[r2SCAN+rVV10] Zn₂VO₄ in Imma: formation energy per atom = -2.09 eV atom⁻¹
[r²SCAN] Co₂MnSn in F4̄3m, (331)-oriented surface: E_surf = 1.18 J/m²
[r²SCAN] ScFe₂Si₂ in Pbcm, (100)-oriented surface (remark: may be polar): E_surf = 2.27 J/m²
[r2SCAN+U+rVV10] Sr₈Y₄CuW₃O₂₄ in I4/mmm: maximum local moment m_max = 0.71 μ_B, net magnetization = 0.00 T, energy change from FM to the most stable non-FM ordering = -8 meV per magnetic atom
[HSE06] CdAsP in Pna2₁: cell volume per atom = 25.4 Å3/atom
[r2SCAN+rVV10] Si2TeS in P21/m: cell volume per atom = 24.7 Å3/atom
[r²SCAN] Y₂Pt₂O₇ in Fd3̄m: formation energy per atom = -2.25 eV atom⁻¹
[r²SCAN] Pt₂ZrIn in P6₃/mmc: magnetic moment per atom = 0.00 μB per atom
[HSE06] MgB2O4 in Pbcn: calculated bandgap energy = 7.10 eV
[the RPA on the volume (on r2SCAN's orbitals)] Ruddlesden-Popper barium orthostannate: equilibrium volume V0 within the random phase approximation (RPA) = 16.31 Å3/atom; vs experiment: volume 16.17 Å³/atom (diffraction)
[the RPA on the bulk modulus (on r2SCAN's orbitals)] Zr₂TcAl₃ in P6₃/mmc: bulk modulus in the random-phase approximation = 140.8 GPa
[r²SCAN] Nb₂Cr₂C₃ in C2/m: compression modulus = 229 GPa
[HSE06] CdSb2O6 in P-31m: calculated bandgap energy = 3.53 eV; vs experiment: optical gap 3.48 eV (at an unstated temperature, from a diffuse-reflectance Tauc plot, on a powder)
[r²SCAN] LaRu₂Si in Cmcm: formation energy per atom = -0.64 eV atom⁻¹
[r²SCAN] Mn8Co in I4/mmm: maximum local moment m_max = 3.82 μ_B, net magnetization = 0.00 T, absolute spin polarisation at the Fermi level = 0.00 %
[r²SCAN] CaNiGe₂ in Cmcm: compression modulus = 85 GPa